PBE gives SrTiO3 in R3m, #160 (biaxially strained by +2.25% in the (11-20) plane, cell otherwise fixed) (remark: doubtful: the cells may differ in a second way, such as a distortion that only some of them made, so their differences needn't come from the stated change) a computed E_gap of 2.32 eV. In experiments on unstrained SrTiO3 (perovskite, Pm-3m), the band gap is 3.25 eV (ellipsometry).

PBE predicts that Mg4HfSiO8 in C2/m, #12 (4 GPa) has a computed E_gap of 3.38 eV.

PW91 predicts that PdSn in Pnma has a computed E_gap of 0.00 eV. As measured, PdSn (Pnma) has a band gap of 0 eV (B31, a metal, no gap).

HSE06@PBE predicts that Zn3CdS2SeTe in Cm, #8 (+1% (001) biaxial strain) has a computed E_gap of 1.27 eV.